Calculated properties

AlB2-type CrB2 | r2SCAN | total magnetic moment per atom 0.0 μB/atom
K2AlF6 [P-3m1], at 10 GPa | PBEsol | V/N 11 Å^3/atom
Pd2Ag2Sn3 [Amm2] | PET-OMat-S (machine-learned potential) (remark: without LO-TO splitting) | highest Γ-point phonon frequency 171 cm⁻¹
Sr6TaSe8 [Fm-3m] | r2SCAN | mean density of states in a window of roughly ±0.4 eV centred on EF 0.468 states/eV per atom
MgSc2Ir [P4/mmm] | HSEsol | calculated bandgap energy 0.0 eV
InGa2 [I4/mmm] | OFR2 | mean density of states in a window of roughly ±0.2 eV centred on EF 0.414 states/eV per atom | Fermi velocity averaged over the Fermi surface 13.37 10⁵ m/s
TiB3 [R-3m] | SevenNet-l3i5 (machine-learned potential) | V/N 8 Å^3/atom
Al9Y3N2 [P-3m1] | HSE06 | lowest zone-center optical phonon frequency (negative if imaginary) -236.8 cm⁻¹
Fe3Se4 [C2/m] | PBEsol | V/N 15 Å^3/atom [observed: volume = 17.70 Å³/atom (diffraction)]
Li2MnTeO6 [R3], moments aligned ↑↑↓ | PBEsol+U | total magnetic moment per atom 0.1 μB/atom
CaCuBr6 [R-3] | vdW-DF-C09 (remark: doubtful: it includes the strain energy of another functional's geometry) | heat of formation -1.1 eV/atom
C2H8IN [C2/m] | optB88-vdW (remark: without LO-TO splitting) | highest Γ-point phonon frequency 3027 cm⁻¹
Ga2Al3As5 [Cm] | PET-OMAD-S (machine-learned potential) | heat of formation -0.4 eV/atom
MgZn6S6Se [R3m], at 0.5 GPa | HSE06 | cell parameter a 3.876 Å | cell length c 66.60 Å | theoretical density 3.954 g/cm3 | mean distance to the closest neighbouring atom 2.357 Å | shortest Mg nearest-neighbour distance 2.401 Å | longest Mg–neighbour distance in the first coordination sphere 2.449 Å
PbSn2HgS4 [P2/m] | PET-OMAD-S (machine-learned potential) | arithmetic mean of the Voigt and Reuss shear moduli 16.61 GPa | VRH Young's modulus 45.70 GPa | polycrystalline Poisson's ratio ν (Hill average) 0.376 | polycrystalline longitudinal elastic wave velocity vl 3.475 km/s | transverse sound velocity vt of the polycrystalline aggregate 1.551 km/s | Debye characteristic temperature from elastic data 182.5 K
C8H20Cl4Se2Sn [P21/c], under 0.5 GPa | r2SCAN+D3(BJ) | longest Se–neighbour distance in the first coordination sphere 1.971 Å | volumetric strain -3.734 %
C38H22 [P21/c] | PBEsol+D3 (remark: doubtful: the result may have an error that comes from the set-up or the analysis) | electron band mass 3.56 m_e
C6H4FNO [P21] | r2SCAN+D3(BJ) (remark: doubtful) | electron band mass 2.86 m_e
Sc2MnMoO6 [R3] | HSE06 (remark: doubtful: the run may have ended in a false, metastable or unconverged electronic or spin state) | total magnetic moment per atom 0.5 μB/atom
Cd2HgZnS4 [Pm] | MACE-MPA-0 (machine-learned potential) | V/N 25 Å^3/atom
TiPt2SSe5 [P3m1], biaxially strained by +1% in the (0001) plane | r2SCAN+D3(BJ) | V/N 21 Å^3/atom
CsScCdF6 [P312] | PBEsol | V/N 20 Å^3/atom
TiAg [P4/mmm] | PBEsol | K0 128 GPa
Mg2Hg3Te5 [I-4m2] | r2SCAN+rVV10 | electron band mass 0.07 m_e